We ran SCAN on Cs₂AlCl₅ in P4/mmm and found that its calculated E_g^dir is 4.614 eV.

We ran vdW-DF2 on Sr₃ZnN₂O in P4/mmm and found that its calculated E_g^dir is 0.791 eV.

When MgTl₂Se₄ in P4̄2m is calculated with DFT-HSE06, the calculated E_g^dir is 1.034 eV.

When molybdenum(VI) oxide in P6₃ is calculated with LC-ωPBE, the calculated E_g^dir is 9.744 eV. Experimentally, MoO3 (orthorhombic alpha-MoO3, Pnma) has a smallest direct gap of 3.2 eV (nanostructure, diffuse reflectance spectroscopy).

We ran RS-DDH on BaSrCdTeO₆ in Cm (lattice fixed to that of BaSrZnTeO₆) and found that its calculated E_g^dir is 4.417 eV.

We ran HISS+SOC on Fr2LiTl3Cl6 in Amm2 and found that its calculated E_g^dir is 3.786 eV.

When Ga₃BN₂P₂ in P4̄m2 (lattice fixed to that of Al₃BN₂P₂) is calculated with DFT-HSE06, the calculated E_g^dir is 1.252 eV.

When YAgSn₂S₄ in P2/m (+2% axial strain along [001] at fixed cross-section) is calculated with DFT (LDA), the calculated E_g^dir is 0.827 eV.

When Ca₃MgO₄ in Cmmm (+1.6% uniaxial strain parallel to [001]) is calculated with DFT-HSE06, the calculated E_g^dir is 5.598 eV.

We ran r2SCANh on B3N2P in Imm2 (+3.6% biaxial strain in the (100) plane) and found that its calculated E_g^dir is 1.067 eV.

When B₂PAs in P4̄m2 (-3.6% axial strain along [100] at fixed cross-section) is calculated with DFT-HSE06, the calculated E_g^dir is 1.564 eV.

We ran DD-RSH-CAM on BaMgS₂ in Cmcm and found that its calculated E_g^dir is 4.091 eV.

We ran DD-r2SCANH on orthorhombic cesium lead tribromide (+0.8% uniaxial strain parallel to [010]) and found that its calculated E_g^dir is 4.883 eV.

When Al2BP3 in I-4m2 is calculated with DD-RSH-CAM, the calculated E_g^dir is 1.901 eV.

We ran BEEF-vdW on MgZn₂SSe₂ in I4̄m2 (+3% equibiaxial strain in (100), other strain components zero) and found that its calculated E_g^dir is 1.493 eV.

When AlSbSiSe in P3m1 is calculated with RS-DDH, the calculated E_g^dir is 1.617 eV.

We ran DD-r2SCANH on TlHSiF6 in P1 and found that its calculated E_g^dir is 9.782 eV.

We ran HISS+SOC on chalcopyrite ZGP and found that its calculated E_g^dir is 2.308 eV. Experiment gives it a smallest direct gap of 2.37 eV (chalcopyrite, 300 K, A transition, pseudodirect material).

When ordered CdSe₀.₂Te₀.₈ in Imm2 is calculated with r2SCAN0, the calculated E_g^dir is 2.255 eV. As measured, CdSe0.2Te0.8 (alloy, F-43m) has a band gap of 1.43 eV (photoluminescence).

When K2Ba2BiSb in P-4m2 (-2.25% biaxial strain in the (100) plane) is calculated with optB86b-vdW, the calculated E_g^dir is 0.895 eV.

We ran evGW0@r2SCAN on HfZrRh2P2 in R3m and found that its calculated E_g^dir is 1.677 eV.

We ran DFT-r2SCAN on half-Heusler NbCoSn and found that its calculated E_g^dir is 1.510 eV.

We ran DFT-HSE06 on ordered ZnS₀.₅Te₀.₅ in P4̄m2 (+1.6% axial strain along [001] at fixed cross-section) and found that its calculated E_g^dir is 1.872 eV.

We ran DFT-HSE06 on BaSnS₂ in Pm and found that its calculated E_g^dir is 1.323 eV. In the lab, BaSnS2 (monoclinic, P21/c) shows a band gap of 2.4 eV.